Crystal; Symmetry; System; experiment; Method; Remark; Result
COS; R3m; at 4.5 GPa; -; optB88-vdW; -; V/N 15.9 Å³/atom
rhombohedral Na2CrO4; R-3; -; Na2CrO4 (Cmcm): volume 13.84 Å³/atom (diffraction); r2SCAN meta-GGA; -; V/N 14.9 Å³/atom
orthorhombic ReCr5; Cmmm; -; -; DFT-LDA; -; V/N 11.5 Å³/atom
Sb2AsTe; C2/m; -; -; DFT (PBEsol); -; formation energy 0.04 eV per atom
tetragonal Ni2CuAl; P4/mmm; -; -; r2SCAN meta-GGA; -; "elastic stiffness c13 164.3 GPa; elastic stiffness c33 233.9 GPa; elastic stiffness c44 146.2 GPa; Poisson's ratio ν_H in the Hill approximation 0.291; isotropic aggregate V_P 6.318 km/s; S-wave velocity of the polycrystalline material 3.428 km/s"
orthorhombic Si3NbO8; Cmmm; -; -; WC; -; mean density of states in a window of roughly ±0.4 eV centred on E_F 0.115 states/eV per atom
monoclinic Co4NiPt4Cu; Cm; at 1.5 GPa; -; DFT (PBEsol); -; "a-axis lattice constant 15.83 Å; lattice constant b 2.647 Å; c-axis lattice parameter 6.185 Å; density 15.06 g cm⁻³; average nearest-neighbor distance ⟨d_NN⟩ 2.482 Å; shortest center-to-vertex distance in the Ni coordination polyhedron 2.522 Å"
trigonal HfSnS4; P-3m1; -; -; r2SCAN+D3(BJ); -; "a-axis lattice constant 3.639 Å; c-axis lattice parameter 23.63 Å; density 5.214 g cm⁻³; average nearest-neighbor distance ⟨d_NN⟩ 2.551 Å"
triclinic C28H24N2O4S4; P-1; at 2 GPa; -; r2SCAN+D3(BJ); -; electron effective mass 1.67 m₀
trigonal Ba2Li6In; P-3m1; -; -; HSE06 hybrid DFT; without LO-TO splitting; highest phonon wavenumber at q = 0 (without LO–TO splitting) 297 cm-1
SnS2; -; nanosheet; -; r2SCAN meta-GGA; -; computed minimum direct energy gap 2.219 eV
monoclinic ordered Ga0.375Al0.625N; Pm; Pm configuration, 58% heteroatomic pairs; -; PBE0@PBE; -; computed bandgap 5.31 eV
orthorhombic SrTiO3; Amm2; -; -; DFT-LDA; doubtful; relative total energy (P4mm phase taken as zero) -0.06 meV atom⁻¹
trigonal HgAsSb; P3m1; (0001)-plane biaxial strain: -1%; -; DFT (PBEsol); -; average in-plane stress (tensile positive) -0.442 GPa
trigonal SrRuTeO6; P312; -; -; HSE06 hybrid DFT; -; maximum local spin moment 1.338 μB
rhombohedral TiNb3C3; R3m; -; -; PET-MAD-S 1.6 (machine-learned potential); -; wavenumber of the lowest-lying optical phonon at the Brillouin zone centre (negative if imaginary) 89.45 cm-1
trigonal RbKNaSb; P-3m1; -; -; HSE06 hybrid DFT; -; "computed minimum direct energy gap 0.870 eV; arithmetic mean of the Voigt and Reuss shear moduli 9.29 GPa; E_VRH 22.87 GPa; elastic stiffness c11 30.33 GPa; elastic stiffness c12 9.15 GPa; elastic stiffness c13 6.73 GPa"
BiSe2; C2/m; +1.5% biaxial strain in the (001) plane; -; PET-MAD-S 1.6+D3(BJ) (machine-learned potential); -; V/N 28.3 Å³/atom
tetragonal Ti3Fe4Sn; P4/mmm; -; -; r2SCAN meta-GGA; -; "density 7.648 g cm⁻³; average nearest-neighbor distance ⟨d_NN⟩ 2.555 Å; a-axis lattice constant 2.984 Å; c-axis lattice parameter 11.84 Å; mean bond length between the Sn site and its 14 nearest neighbours 2.795 Å"
triclinic Mo4S6TeSe; P1; -; -; r2SCAN+D3(BJ); -; "a-axis lattice constant 6.449 Å; lattice constant b 6.449 Å; c-axis lattice parameter 6.643 Å; density 5.645 g cm⁻³; average nearest-neighbor distance ⟨d_NN⟩ 2.434 Å"
Fe4PtPd2Ni3; P4mm; -; -; MACE-MPA-0 (machine-learned potential); without LO-TO splitting; highest phonon wavenumber at q = 0 (without LO–TO splitting) 237 cm-1
orthorhombic MnFeGe; Pmmn; -; -; MACE-MPA-0 (machine-learned potential); -; formation energy -0.14 eV per atom
KSnH; P21/m; -; -; DFT (PBEsol); -; wavenumber of the lowest-lying optical phonon at the Brillouin zone centre (negative if imaginary) 72.56 cm-1
rhombohedral RbUF6; R-3; -; -; LDA+U; -; maximum local spin moment 0.841 μB
trigonal Mg3HfRh8; P3m1; -; -; rev-vdW-DF2; doubtful: it includes the strain energy of another functional's geometry; formation energy -0.38 eV per atom
cubic YAgCuIn; F-43m; -; -; r2SCAN meta-GGA; -; incompressibility 90 GPa
orthorhombic ordered Mg3Si0.5Ge1.5; Imma; -; -; WC; doubtful: it includes the strain energy of another functional's geometry; formation energy -0.16 eV per atom
orthorhombic C2N2Se; Cmce; -; -; MACE-MPA-0+D3(BJ) (machine-learned potential); doubtful: it relaxed to a cell whose proportions differ from the given one's by over 8%; wavenumber of the lowest-lying optical phonon at the Brillouin zone centre (negative if imaginary) -28.59 cm-1
Ti2Ta2Nb2C3; C2/m; +1.5% biaxial strain in the (001) plane, other dimensions held; -; r2SCAN meta-GGA; -; "average nearest-neighbor distance ⟨d_NN⟩ 2.151 Å; shortest center-to-vertex distance in the Ta coordination polyhedron 2.165 Å; maximum first-shell bond length around tantalum 2.202 Å"
SnO2; -; nanosheet; -; DFT (PBEsol); -; "a-axis lattice constant 3.200 Å; average nearest-neighbor distance ⟨d_NN⟩ 2.104 Å; geometric thickness (center to center of the outermost atoms) 2.015 Å"
CsAuHgSe2; Cmme; -; -; MGGAC; doubtful; electron effective mass 0.39 m₀
TaV4Mo; Cmmm; -; -; PET-OMat-S (machine-learned potential); without LO-TO splitting; highest phonon wavenumber at q = 0 (without LO–TO splitting) 284 cm-1